DFT results

DFT (r2SCAN) gives BiNb2S4 [#166] a crystallographic density Dx of 5.90 g/cm^3, a decomposition energy ΔEd (compound minus competing phases) of 27 meV/atom, a cohesive energy Ec of 4.92 eV/atom and an electronic density of states at the Fermi level N(EF) of 0.53 per eV per atom.

hybrid DFT (HSE06) gives NNaSeTi [#59] a calculated bandgap energy of 0.6 eV.

r2SCAN+rVV10 predicts that Bi2Pb5S8 [#164] has a magnetic moment of 0.0 μB per atom.

r2SCAN, of the electrons alone, at long wavelengths predicts that Be2F5K [#150] has a birefringence of 0.010 and an optical refractive index of 1.359.

DFT (r2SCAN) gives SrBe2N2 [I4/mcm] a m*_DOS,e of 0.48 mₑ, a lightest principal electron mass of 0.24 mₑ, a m*e along the heaviest axis of 0.69 mₑ, a vertical energy gap from the conduction band edge to the next band up of 1.33 eV, a density of states effective mass of holes mdh of 6.56 mₑ and a mh* along the lightest direction of 1.70 mₑ.

r2SCAN+rVV10 gives Cd5Cs4Cu3Sb15 [#146] an atomic volume of 31 Å³/atom.

DFT (r2SCAN) predicts that GeO3Ti [#148] has a CBM effective mass of 1.98 mₑ.

r2SCAN+rVV10 gives AuBaBi [#187] an atomic volume of 33 Å³/atom. When AuBaBi (P63/mmc) is measured, the volume is 31.84 Å³/atom (diffraction).

r2SCAN+rVV10 predicts that SnTi2 [#194] has a fraction of incident solar radiation absorbed by a flat surface of 45 %, a negative of the ratio of the real to the imaginary part of the permittivity at 633 nm of 0.00, an optical reflectivity at a wavelength of 633 nm of 51 %, a visible light transmittance of a film 10 nm thick of 24 % and a polarization contrast in reflectance at 633 nm of 1 points.

DFT (r2SCAN) gives In2Ni3Pb [#191] a crystallographic density Dx of 9.71 g/cm^3, a decomposition energy ΔEd (compound minus competing phases) of 21 meV/atom, a cohesive energy Ec of 3.72 eV/atom and an electronic density of states at the Fermi level N(EF) of 0.63 per eV per atom.

DFT (PBEsol) gives O5Sb2Si [#14] a magnetic moment of 0.0 μB per atom.

DFT (r2SCAN) gives CsGaO6Si2 [#20] a magnetic moment of 0.0 μB per atom.